half-Heusler ZrNiSn [F4̄3m, No. 216] / WC / bulk modulus B 135 GPa
body-centered cubic Li / DFT-LDA / bulk modulus B 16 GPa [expt.: bulk modulus = 11.1 GPa (polycrystal, 295 K, ultrasonic pulse-echo)]
monoclinic Zn₃Sn₂Se₂Te₃ [C2/m, No. 12] / GGA-PBEsol / bulk modulus B 46 GPa
orthorhombic SrRu₂GeAs [Fmm2, No. 42], Fmm2-ordered / PET-OMAD-S (machine-learned potential) / bulk modulus B 94 GPa
tetragonal Co₄Pt₅In [P4/mmm, No. 123] / DFT-LDA / bulk modulus B 248 GPa
monoclinic CdN₄H₈Cl₂ [C2/m, No. 12] / PET-OMat-S+D3(BJ) (machine-learned potential) / bulk modulus B 24 GPa
tetragonal LaCoGa₆ [P4/mmm, No. 123] / r²SCAN / bulk modulus B 92 GPa
tetragonal ScRuC₂ [P4/nmm, No. 129], in the unit cell of ScFeC₂ / GGA-PBEsol / bulk modulus B 373 GPa
trigonal Fr₃HBr₂ [P3̄m1, No. 164] / GGA-PBEsol / bulk modulus B 10 GPa
Zr3TaAu8 [Immm] / SevenNet-0 (machine-learned potential) / bulk modulus B 160 GPa
tetragonal BeZnTe₂ [I4̄2d, No. 122] / MACE-MPA-0 (machine-learned potential) / bulk modulus B 56 GPa
orthorhombic Pb₂SnS₃ [Pmmn, No. 59] / DFT-LDA / bulk modulus B 62 GPa
CsNa2SbSe4 [I-42m] / PET-OMat-S (machine-learned potential) / bulk modulus B 16 GPa
Sr3CuTiO6 [C2/c] / PET-OMat-S (machine-learned potential) / bulk modulus B 95 GPa
tetragonal MgPd₆Al [P4/mmm, No. 123] / PET-OMAD-S (machine-learned potential) / bulk modulus B 154 GPa
monoclinic Fe₆PtPd [Cm, No. 8] / EAM (force field) / bulk modulus B 148 GPa